First-principles data

Crystal; Space group; Case; Method; Remark; Result; expt.
Cs₄ZrSnI₁₂; R3̄m; +1.5% biaxial strain in the (11-20) plane; DFT (PBE); -; effective mass of electrons 0.49 m₀; -
Ti₄Al₂CN; P3̄m1; -1% biaxial strain in the (0001) plane; SevenNet-0 (machine-learned potential); -; "energy relative to the unstrained structure 2.058 meV atom⁻¹; average in-plane normal stress (+ tensile, − compressive) -2.453 GPa"; -
CeO2; I41/amd; -; DFT (r2SCAN); -; formation enthalpy -3.52 eV atom⁻¹; CeO2 (Fm-3m): formation enthalpy = -1088.7 kJ/mol (298 K)
ordered Hf₀.₅Zr₀.₅Cl₄; P2; +2.25% shear strain between [100] and [010]; HSE06@PBE; -; calculated band gap 5.21 eV; -
LiPbP; P42/mmc; -; DFT (PBEsol); -; lowest optical phonon frequency at Γ (imaginary shown as negative) -138.1 cm-1; -
ordered Ge₀.₅Si₀.₅O₂; P2/c; -1% biaxial strain in the (001) plane; DFT (r2SCAN); -; direction-averaged hole mass mh (harmonic mean) 1.087 m₀; -
CrTaO4; I41md; +1% biaxial strain in the (001) plane; DFT (PBEsol); -; "lattice parameter along the a axis 6.643 Å; c 5.925 Å; ρ 7.544 g/cm3; average nearest-neighbor distance ⟨dNN⟩ 1.946 Å; shortest Cr–neighbor distance in the first coordination shell 1.962 Å; longest Cr bond length in the first coordination shell 2.014 Å"; -
ordered Cd₀.₅Zn₀.₅Te; R3m; -; DFT (PBEsol); -; cell volume per atom 30.8 A^3/atom; -
TiWS₂Te₂; P6̄m2; at 1 GPa; r2SCAN+rVV10; -; "lattice parameter along the a axis 3.310 Å; c 13.51 Å; ρ 7.136 g/cm3; average nearest-neighbor distance ⟨dNN⟩ 2.596 Å; average distance from the W site to its 6 nearest neighbors 2.441 Å"; -
Ag2PbGeSe4; Ama2; -; MACE-MPA-0 (machine-learned potential); -; cell volume per atom 25.8 A^3/atom; -
SrPbTi₂O₆; Fm3̄m; -; MACE-MPA-0 (machine-learned potential); -; "longitudinal acoustic velocity (polycrystalline average) 6.829 km s⁻¹; aggregate shear-wave velocity VS 3.858 km s⁻¹; elastic Debye temperature θD 551.6 K"; -
Pt2GeSi; Pmma; -; PET-OMat-S (machine-learned potential); -; cell volume per atom 15.8 A^3/atom; -
MnZrO₃; R3c; -; MACE-MPA-0 (machine-learned potential); -; "Voigt–Reuss–Hill shear modulus 57.61 GPa; VRH Young's modulus 154.5 GPa; ν (Hill average) 0.341; longitudinal acoustic velocity (polycrystalline average) 6.955 km s⁻¹; aggregate shear-wave velocity VS 3.416 km s⁻¹; elastic Debye temperature θD 484.9 K"; -
SrAl₂GeO₆; P4/mmm; at 2 GPa; DFT (PBEsol); -; "lattice parameter along the a axis 3.730 Å; c 7.380 Å; ρ 5.017 g/cm3; average nearest-neighbor distance ⟨dNN⟩ 1.998 Å; average distance from the Al site to its 6 nearest neighbors 1.859 Å"; -
LiAuSn2; P-3m1; -1.5% uniaxial strain along [0001]; DFT (r2SCAN); -; "lattice parameter along the a axis 4.392 Å; c 5.361 Å; ρ 8.181 g/cm3; average nearest-neighbor distance ⟨dNN⟩ 2.737 Å; shortest Li–neighbor distance in the first coordination shell 2.681 Å; longest Li bond length in the first coordination shell 2.950 Å"; -
La₂NiSiSe₆; P4/mmm; -; DFT (PBEsol); -; near-Fermi-level density of states (DOS, window half-width ≈ 0.2 eV) 0.405 states/eV per atom; -
BaPbTi2O6; P4/mmm; on the lattice of SrPbTi2O6; rSCAN; doubtful; direction-averaged hole mass mh (harmonic mean) 0.836 m₀; -
Bi₂Sb₄Se₃Te₆; -; freestanding sheet; DFT (r2SCAN); -; ionization potential (IP) 5.30 eV; -
SbI₃; P6₃; -2.4% uniaxial strain along [11-20]; rev-vdW-DF2; -; cell volume per atom 40.6 A^3/atom; unstrained SbI3 (R-3): volume = 42.20 Å³/atom (diffraction)
β-TaNO; P2₁/c; -1.2% uniaxial strain along [001]; CHGNet 0.3.0 (machine-learned potential); without LO-TO splitting; highest phonon wavenumber at q = 0 (without LO–TO splitting) 701 cm-1; unstrained TaNO (P21/c): highest zone-centre phonon = 835 cm⁻¹ (powder, Raman at ambient conditions)
Hf₂InC MAX phase; P6₃/mmc; -; DFT (r2SCAN); -; formation enthalpy -0.85 eV atom⁻¹; -
CsKFe₄As₄; Cmmm; -; DFT (PBE); -; formation enthalpy -0.28 eV atom⁻¹; -
WTi₃Si₄; Pmm2; -; PET-MAD-S 1.6 (machine-learned potential); without LO-TO splitting; highest phonon wavenumber at q = 0 (without LO–TO splitting) 430 cm-1; -
PbPtAs₂; R3m; at 4 GPa; BLYP; -; "near-Fermi-level density of states (DOS, window half-width ≈ 0.2 eV) 0.486 states/eV per atom; mean Fermi velocity ⟨vF⟩ 5.456 10⁵ m/s"; -
InGa₅P₆; P3m1; +5.4% shear strain between [1-100] and [11-20]; DFT (r2SCAN); -; "average nearest-neighbor distance ⟨dNN⟩ 2.370 Å; shortest In–neighbor distance in the first coordination shell 2.469 Å; longest In bond length in the first coordination shell 2.552 Å"; -
ordered Sn₀.₂Ge₀.₆Si₀.₂; R3m; -; PET-MAD-S 1.6 (machine-learned potential); -; formation enthalpy 0.06 eV atom⁻¹; -
pilsenite (Bi4Te3); R-3m; -; r2SCAN+rVV10; -; formation enthalpy -0.19 eV atom⁻¹; -
Ru3Ni; Pmmm; -1% biaxial strain in the (001) plane; DFT (PBEsol); -; "near-Fermi-level density of states (DOS, window half-width ≈ 0.2 eV) 1.210 states/eV per atom; mean Fermi velocity ⟨vF⟩ 3.786 10⁵ m/s; energy relative to the unstrained structure 5.468 meV atom⁻¹; average in-plane normal stress (+ tensile, − compressive) -6.414 GPa"; -
Mn₃GaN; Pm3̄m; -; DFT (PBEsol); -; formation enthalpy -0.43 eV atom⁻¹; -
Ba₂OCl₂; Cmmm; -; DFT (PBEsol); -; cell volume per atom 27.2 A^3/atom; -
14H-SiC; -; -; DFT (PBE); doubtful: the k-points may have missed a band edge, or a crossing of bands; effective mass of electrons 0.47 m₀; SiC (phase not stated): electron mass = 0.6 m_e (mean value)
ordered Sn₀.₇₅Ge₀.₂₅Te; Pm3̄m; -; SevenNet-0 (machine-learned potential); -; formation enthalpy -0.26 eV atom⁻¹; -